With revPBE, we obtain for magnetite (iron(II,III) oxide) an E_f of -1.15 eV atom⁻¹. Experiment gives Fe3O4 (Fd-3m) a formation enthalpy of -1118 kJ/mol (magnetite, 298 K).

With HSE06, we obtain for bromargyrite (silver bromide) a volume of 24.9 Å³/atom. In experiments on it, the volume is 24.07 Å³/atom (diffraction).

Calculations on geikielite (magnesium titanate) with BLYP (remark: the highest of several in any direction) yield a wavenumber of the LO mode at the zone centre of 767 cm^-1.

With SCAN, we obtain for bismuthinite (bismuth sulfide) (space group Pnma) an E_f of -0.31 eV atom⁻¹. In the lab, it shows a formation enthalpy of -143.1 kJ/mol (orthorhombic, 298 K).